r²SCAN run on CaRuO4 (space group Pbcn) finished: volume per atom = 13.2 Å^3/atom
r2SCAN+D4 run on trigonal Cd2Te3I2Br2 (space group No. 164) finished: volume per atom = 33.5 Å^3/atom
r²SCAN run on FeBeB (space group Cmcm) finished: volume per atom = 8.0 Å^3/atom
r²SCAN run on AlO(OH) (space group Cmc21) finished: volume per atom = 8.0 Å^3/atom [observed: volume = 8.16 Å³/atom (diffraction)]
r²SCAN run on orthorhombic Re2MnCuSi5 (space group No. 44) finished: volume per atom = 12.3 Å^3/atom
r2SCAN+U run on Zr2W2O7 (space group Fd-3m) finished: volume per atom = 11.6 Å^3/atom
r²SCAN run on orthorhombic ordered Sn0.75Ge0.25 (space group No. 33) finished: volume per atom = 31.9 Å^3/atom
r²SCAN run on rhombohedral Ba2Re6S11 (space group No. 167) finished: volume per atom = 20.9 Å^3/atom [observed: volume = 20.41 Å³/atom (diffraction)]
r²SCAN run on tetragonal Zr3O4 (space group No. 119) finished: volume per atom = 12.2 Å^3/atom
r²SCAN run on Ca2Ti3N5 (space group R-3m) finished: volume per atom = 11.1 Å^3/atom
r2SCAN+U run on tetragonal K2MgV2O7 (space group No. 136) finished: volume per atom = 16.6 Å^3/atom [observed: volume = 16.62 Å³/atom (diffraction)]
r2SCAN+rVV10 run on monoclinic Ba2Ge4Te3Se7 (space group No. 9) finished: volume per atom = 31.1 Å^3/atom
PBE0 run on cubic Cs2BeTiO4 (space group No. 216) finished: volume per atom = 16.2 Å^3/atom
r2SCAN+D4 run on Hg9Al2Ge4F24 (space group P-1) finished: volume per atom = 14.9 Å^3/atom
r²SCAN run on orthorhombic Ca2OBr2 (space group No. 62) finished: volume per atom = 25.9 Å^3/atom
r²SCAN run on orthorhombic BaSrSi (space group No. 62) finished: volume per atom = 36.2 Å^3/atom